First-principles data

## wurtzite ZnS (P63mc)
r²SCAN results
band gap pressure coefficient: 59.4 meV/GPa
computed slope of E$_g$ versus the natural logarithm of volume: -4.65 eV
computed a$_V$ (lowest direct gap): -4.65 eV
bulk modulus: 78.2 GPa
lab value: bulk modulus 76.4 GPa (single crystal); ZnS (phase not stated): pressure slope of the gap 65 meV/GPa (direct gap E0)

## Fe$_{13}$Ni$_3$ (#38)
r2SCAN + spin-orbit coupling results
MAE/V: 0.095 MJ/m³
magneto-crystalline anisotropy energy E$_{MCA}$: 0.0069 meV per magnetic atom
spin-only saturation magnetization μ₀M_s: 2.40 T